DFT results

r²SCAN gives AgPbSeF in P4/nmm a V/N of 20 Å^3/atom.

GGA-PBEsol gives monoclinic Ti2In2N in No. 12 a V/N of 16 Å^3/atom.

r²SCAN gives tetragonal Mo2Ni11PdZn2 in No. 139 a V/N of 12 Å^3/atom.

HSE predicts that rhombohedral ordered CdS0.2Se0.6Te0.2 in No. 160 has a V/N of 29 Å^3/atom.

r²SCAN gives tetragonal Cs2CaCl4 in No. 139 a V/N of 36 Å^3/atom.

PET-MAD-S 1.6 (machine-learned potential) predicts that monoclinic Sc6Zn2CS in No. 12 has a V/N of 19 Å^3/atom.

HSE gives orthorhombic HfZr5AlSb2 in No. 38 a V/N of 22 Å^3/atom.

r²SCAN predicts that hexagonal HfNb2WN4 in No. 187 has a V/N of 11 Å^3/atom.

r²SCAN gives hexagonal URuGa in No. 189 (remark: doubtful) a V/N of 18 Å^3/atom.

r²SCAN gives rhombohedral Ru3PtAl4 in No. 166 a V/N of 13 Å^3/atom.

MACE-MPA-0 (machine-learned potential) gives SrSnS2 in P21/m a V/N of 27 Å^3/atom.

SCAN+rVV10 predicts that orthorhombic ordered Sr0.5Ca0.5Cl2 in No. 65 has a V/N of 30 Å^3/atom.

MACE-MPA-0 (machine-learned potential) predicts that La5Si2O12 in C2/m has a V/N of 15 Å^3/atom.

HSE06+D3 gives triclinic Bi3SbSe8 in No. 1 a V/N of 29 Å^3/atom.

PET-OMAD-S (machine-learned potential) predicts that tetragonal TiPdAu in No. 107 has a V/N of 16 Å^3/atom.

PET-OMAD-S (machine-learned potential) gives β-RuP4 in No. 2 a V/N of 15 Å^3/atom. As measured, it has a volume of 15.44 Å³/atom (diffraction).